CsLiMn₂Sb₂ (I4mm, No. 107) | r2SCAN+rVV10 | largest altermagnetic splitting: 0.39 eV | mean altermagnetic splitting: 0.113 eV | lead of the best altermagnetic order over the best other: 0.6 meV per magnetic atom
CsGeCl₃ (Pm, No. 6) | HSEsol | energy of formation: -1.4 eV per atom
tetragonal BaC₂ (I4/mmm, No. 139) | r2SCAN+rVV10 | energy of formation: -0.1 eV per atom [experiment: formation enthalpy = -17.7 kcal/mol, or -0.256 eV/atom (298 K)]
NaBaTa₂O₆ (Fm3̄m, No. 225) | r²SCAN | energy of formation: -3.0 eV per atom
Gd₂PtGe (Amm2, No. 38) | r²SCAN | density: 10.38 g/cm³ | energy above competing phases: 7 meV/atom | cohesive energy: 5.50 eV/atom | states at Fermi level: 0.35 per eV per atom
LiH₅TeO₆ (P2₁, No. 4) | r2SCAN+rVV10 | net moment: 0.0 μB per atom
NbVF₆ (P1, No. 1) | r2SCAN+U | density: 3.70 g/cm³
Th₂CdAl₃ (P6/mmm, No. 191) | r²SCAN | density: 7.53 g/cm³ | energy above competing phases: 38 meV/atom | cohesive energy: 4.35 eV/atom | states at Fermi level: 0.48 per eV per atom
Mn₂MoGe (I4/mmm, No. 139) | r²SCAN | volume: 14 Å³ per atom
Mg4Rh7As6 (Im-3m) | PBE | volume: 16 Å³ per atom [experiment: volume = 15.43 Å³/atom (diffraction)]
TlPaSe3 (Pm-3m) | r2SCAN+rVV10 | bulk modulus: 61 GPa
Y2Mg7S10 (P-1) | r2SCAN, on the structure from HSE06, of the electrons alone, at long wavelengths | refractive index in r2SCAN: 2.285 | birefringence in r2SCAN: 0.048
Ca5Sn3 (I4/mcm), no spin | r²SCAN | theoretical band gap: 0.0 eV
RuB (I41md) | r²SCAN | volume: 10 Å³ per atom
Tl₂NiTe₂ (Pbam, No. 55) | r2SCAN+rVV10 | net moment: 0.0 μB per atom
cubic perovskite KBeF₃ | HSE06 | theoretical band gap: 10.5 eV
Ni₃Si (I4̄, No. 82) | r²SCAN | theoretical band gap: 0.0 eV [experiment: Ni3Si (Pm-3m): band gap = 0 eV (metallic, no gap)]
NaCaBi (F4̄3m, No. 216) | HSE06 | theoretical least direct gap: 1.64 eV | theoretical band gap with spin-orbit coupling: 1.16 eV
LaO(OH) (P2₁/m, No. 11) | r²SCAN | density: 5.31 g/cm³ | energy above competing phases: -27 meV/atom | cohesive energy: 5.76 eV/atom [experiment: density = 5360 kg/m³, or 5.36 g/cm³ (monoclinic)]
Ca3Pb4Hg3S10 (Pm) | r²SCAN | energy of formation: -1.0 eV per atom
(H3O)AlF4 (C2/m) | r2SCAN+rVV10 | energy of formation: -2.5 eV per atom
RhPt₈B (R3m, No. 160) | r²SCAN | largest atomic moment: 0.25 μB | magnetisation: 0.12 T | size of the spin polarisation at Fermi level: 15 % | lead of parallel spins over the best other order: 1 meV per magnetic atom
ZrNbNi₂ (Pmma, No. 51) | r²SCAN | volume: 15 Å³ per atom
LaVO₃ (Pnma, No. 62) | r²SCAN | energy of formation: -3.3 eV per atom